First-principles data

| Crystal | Symmetry | Theory | Remark | Result | measured |
|---|---|---|---|---|---|
| Y2Ce4O11 | #115 | DFT (r2SCAN) | - | computed least direct gap 2.16 eV | - |
| MnPb2CsCl8 | #2 | hybrid DFT (HSE06) | - | computed least direct gap 2.11 eV; computed band gap with spin-orbit coupling 2.06 eV | - |
| MoCeLi2F8 | #2 | r2SCAN+U | - | computed least direct gap 2.11 eV | - |
| Sm3Au3Sb4 | I-43d | hybrid DFT (HSE06) | 4f levels left out | computed least direct gap 1.09 eV; computed band gap with spin-orbit coupling 0.81 eV; computed least direct gap with spin-orbit coupling 0.96 eV | - |
| MnCrP2O8 | #11 | hybrid DFT (HSE06) | - | computed least direct gap 2.99 eV | - |
| AgSbAsO6 | #15 | hybrid DFT (HSE06) | - | computed least direct gap 2.05 eV; computed band gap with spin-orbit coupling 1.94 eV | - |
| PdRb2I3F | #38 | r2SCAN+rVV10 | - | computed least direct gap 0.82 eV; computed band gap with spin-orbit coupling 0.76 eV | - |
| FeON | I4/mmm | hybrid DFT (HSE06) | - | computed least direct gap 1.74 eV | - |
| ZrTiO4 | P21212 | hybrid DFT (HSE06) | - | computed least direct gap 4.35 eV; computed band gap with spin-orbit coupling 4.34 eV | ZrTiO4 (alloy, Pbcn): band gap = 3.65 eV (diffuse reflectance at room temperature) |
| VCdTlO4 | #11 | r2SCAN+rVV10 | - | computed least direct gap 3.39 eV; computed band gap with spin-orbit coupling 3.05 eV | - |
| BeCuRbSe2 | #67 | hybrid DFT (HSE06) | - | computed least direct gap 2.97 eV; computed band gap with spin-orbit coupling 2.85 eV | - |
| C13H13F3N2O2 | P-1 | hybrid DFT (HSE06) | - | computed least direct gap 4.12 eV; computed band gap with spin-orbit coupling 4.09 eV | - |
| ZnCuGe2O6 | #15 | hybrid DFT (HSE06) | - | computed least direct gap 3.92 eV | - |
| C21H14N2O2 | #2 | hybrid DFT (HSE06) | - | computed least direct gap 1.88 eV; computed band gap with spin-orbit coupling 1.83 eV | - |
| monoclinic lanthanum borate | - | hybrid DFT (HSE06) | - | computed least direct gap 6.55 eV; computed band gap with spin-orbit coupling 6.27 eV | - |
| Ba2Cu2HfSe5 | C2/m | hybrid DFT (HSE06) | - | computed least direct gap 1.01 eV; computed band gap with spin-orbit coupling 0.68 eV; computed least direct gap with spin-orbit coupling 0.96 eV | - |
| NpScTl2Se4 | #10 | hybrid DFT (HSE06) | - | computed least direct gap 1.33 eV | - |
| Pb3GeO5 | #4 | hybrid DFT (HSE06) | - | computed least direct gap 3.40 eV; computed band gap with spin-orbit coupling 3.14 eV; computed least direct gap with spin-orbit coupling 3.25 eV | - |
| Pa2LiK3Se6 | #12 | r2SCAN+rVV10 | - | computed least direct gap 0.90 eV; computed band gap with spin-orbit coupling 0.70 eV | - |
| SrMnOS | Pnma | hybrid DFT (HSE06) | - | computed least direct gap 3.67 eV | - |
| Bi3SbSe6 | #11 | hybrid DFT (HSE06) | - | computed least direct gap 1.22 eV; computed band gap with spin-orbit coupling 0.86 eV; computed least direct gap with spin-orbit coupling 0.91 eV | - |
| GaIn2TlBr4 | #10 | hybrid DFT (HSE06) | - | computed least direct gap 1.77 eV; computed band gap with spin-orbit coupling 1.67 eV; computed least direct gap with spin-orbit coupling 1.67 eV | - |
| InAuMg2S4 | #121 | DFT (r2SCAN) | - | computed least direct gap 1.57 eV; computed band gap with spin-orbit coupling 1.44 eV | - |
| BaCuCmTe3 | Cmcm | hybrid DFT (HSE06) | - | computed least direct gap 1.48 eV | - |
| Li3Pa3HfSe8 | R-3m | hybrid DFT (HSE06) | - | computed least direct gap 0.29 eV | - |
| PaPm2Rb2Se6 | #12 | hybrid DFT (HSE06) | 4f levels left out | computed least direct gap 2.05 eV | - |
| Cr2MnCuO6 | #146 | hybrid DFT (HSE06) | - | computed least direct gap 2.16 eV | - |
| Fr2LiBr3 | Cmcm | hybrid DFT (HSE06) | - | computed least direct gap 5.25 eV; computed band gap with spin-orbit coupling 5.03 eV; computed least direct gap with spin-orbit coupling 5.03 eV | - |
| Ba2ZnF6 | I4/mmm | hybrid DFT (HSE06) | - | computed least direct gap 8.12 eV; computed band gap with spin-orbit coupling 7.34 eV | - |
| Rb2Co(H2P2O7)2·2H2O | #2 | hybrid DFT (HSE06) | - | computed least direct gap 5.15 eV | - |
| HoSmRb2Te4 | #10 | r2SCAN+rVV10 | 4f levels left out | computed least direct gap 1.54 eV | - |
| HfPbSi2O7 | #5 | hybrid DFT (HSE06) | - | computed least direct gap 4.94 eV; computed band gap with spin-orbit coupling 4.59 eV; computed least direct gap with spin-orbit coupling 4.59 eV | - |